PBEsol predicts that Li2AlGaO4 in Pc (remark: doubtful) has a hole effective mass mh* harmonically averaged over directions of 1.261 m₀.
LAK predicts that Mo5W3N8 in P-6m2 has a DOS within ~0.4 eV of EF of 0.351 states/eV per atom.
r2SCAN+D3(BJ) predicts that TiZr3Hf4S16 in P-3m1 has an electron effective mass m* of 0.71 m₀.
PBEsol predicts that a substitutional Sn impurity at the Sb site (site 1 of 3) in a sheet of BiSb3Se6 (1 in 6) has a substitutional energy of -0.05 eV.
PBEsol predicts that the (010) surface of BiSeI in Pnma (4.2 Å film) has a CBM depth below vacuum of 3.98 eV. As measured, BiSeI (Pnma) has an electron affinity of 4.1 eV (film, UPS ionisation energy minus the measured optical gap).
PBE+D3(BJ) gives 1T-HfSe2 a calculated E_gap of 0.27 eV. Experimentally, it has a band gap of 1.1 eV.
PBEsol gives the (100) surface of TiZrSi2 in Pmn2_1 (9.2 Å film) a nearest-neighbor distance averaged over all atoms of 2.494 Å, an extent of the slab's atomic coordinates along the surface normal of 7.541 Å and a minimum distance between any two atoms of 2.380 Å.
HSE06@PBE gives BaSrAlNbO6 in I4/mmm a calculated E_gap of 2.47 eV.
LDA gives a two-dimensional (2D) nanosheet of PtSnS2Se2 in C2/m (1 layer) a hole effective mass mh* harmonically averaged over directions of 0.390 m₀.
HSE06@PBE gives the (001) surface of orthorhombic ZrSrO3 in Pnma (8.6 Å film) an ionization energy of 6.96 eV.
PBE gives the (110) surface of MnCoPdNi in Pmm2 (8.5 Å film) a total magnetic moment per atom of 1.63 μB/atom.
PBE predicts that NaLi2N3C3O3 in Cm has an average ε∞ of 2.336 and a long-wavelength refractive index n∞ averaged over polarisation directions of 1.528.
PBE+D3(BJ) predicts that a neutral S vacancy (next to 3 W) in WMoS4 in P-6m2 (under +2.25% of biaxial strain in the (0001) plane, 24-atom cell) has a calculated maximum gap around the Fermi energy of 0.253 eV and a calculated energy separation between the highest filled and lowest empty states of 0.253 eV. In the lab, undoped WMoS4 (alloy, P63/mmc) shows a band gap of 1.4 eV (photoluminescence at ambient conditions).
PBEsol gives a substitutional Pb impurity at the Cd site in Sn2CdAu in P-3m1 (1 in 9) a substitutional energy of 0.33 eV.
PBE predicts that the (010) surface of NbTaCN in Cm (9.0 Å film) has a DOS within ~0.2 eV of EF of 0.571 states/eV per atom.
HSE06 predicts that a two-dimensional (2D) nanosheet of Sb3GaSeS3Te2 (remark: doubtful) has a CBM depth below vacuum of 4.30 eV.
EAM (force field) gives the (111) surface of α-Ti3Au (7.0 Å film) a specific surface energy of 1.12 J m-2.
PBE predicts that a thin film exposing the (111) face of Li2Te (about 11 Å thick, with In for the outermost Li) has an ionization energy of 4.44 eV.
r2SCAN gives orthorhombic NaBF4 a cell length a of 6.730 Å, a unit cell dimension b of 6.050 Å, a cell parameter along the c axis of 6.729 Å, a mass density of 2.662 g/cm^3, a nearest-neighbor distance averaged over all atoms of 1.549 Å and a minimum distance between any two atoms of 1.405 Å. Experimentally, NaBF4 (Cmcm) has a = 6.842, b = 6.272, c = 6.795 Å (293 K, synchrotron powder XRD, on the paper's own axes) and a density of 2.5 g/cm³ (ferruccite).
PBEsol gives the (100) surface of MgTe3 in P-42_1m (15.5 Å film) (remark: doubtful: the cells may differ in a second way, such as a distortion that only some of them made, so their differences needn't come from the stated change) a specific surface energy of -0.11 J m-2.
HSE06@PBE gives the (100) surface of matlockite-type BaFI in P4/nmm (6.9 Å film) a calculated Eg (direct) of 4.088 eV.
LDA predicts that a substitutional Sn impurity at the Ta site (site 2 of 2) in Nb4Ta2C3 in Cm (1 in 6) has a DOS within ~0.4 eV of EF of 0.415 states/eV per atom.
LDA predicts that a two-dimensional (2D) nanosheet of TiS2 in P-3m1 (3 layers) has a work function φ of 5.97 eV.
PBEsol gives the (010) surface of W3Ag2 in Fmmm (8.9 Å film) a specific surface energy of 2.31 J m-2.
PET-OMat-S (machine-learned potential) gives the (11-20) surface of HfAl in P-6m2 (7.7 Å film) a specific surface energy of 1.41 J m-2.
PBE predicts that the (110) surface of Zn2SO in P4/mmm (4.7 Å film) has an ionization energy of 5.72 eV.
r2SCAN+rVV10 gives a sheet of γ-InSe in R3m (1 layer) an ionization energy of 6.31 eV.
PW91 gives TiHfSi2 in P2_1/m (remark: doubtful: it includes the strain energy of another functional's geometry) a ΔEf of -0.74 eV per atom.
HSE06@PBE gives the (010) surface of Ge2BiSbTe5 in Cm (12.1 Å film) a CBM depth below vacuum of 3.85 eV.
PET-OMAD-S (machine-learned potential) gives the (010) surface of Al3InN4 in Cm (8.0 Å film) a specific surface energy of 1.89 J m-2.
rev-vdW-DF2 predicts that a sheet of β-GaSe in P63/mmc (2 layers) has a CBM depth below vacuum of 4.26 eV. As measured, GaSe (phase not stated) has an electron affinity of 3.35 eV.
MACE-MPA-0 (machine-learned potential) predicts that a neutral O interstitial in BaTiO3 in Pm (under -1% of biaxial strain in the (001) plane, 30-atom cell, from the pure elements) has an energy of formation of 1.56 eV.